Calculated properties

Compound	Space group	Case	measured	Method	Remark	Result
Cu2HgSnS4	I-42m	Se substituting for Cu, 1 in 8	undoped Cu2HgSnS4 (I-42m): band gap 0.83 eV (powder, UV/Vis/NIR diffuse reflectance)	HSE06 hybrid DFT	doubtful: a missing or small moment may come from starting with too little spin, or none	calculated maximum bandgap in the neighbourhood of the Fermi energy 0.875 eV; calculated HOMO-LUMO gap 0.000 eV
TiTaMo4	Cmmm	-	-	r2SCAN meta-GGA	-	lattice parameter a 4.469 Å; lattice parameter b 9.612 Å; lattice constant c 4.467 Å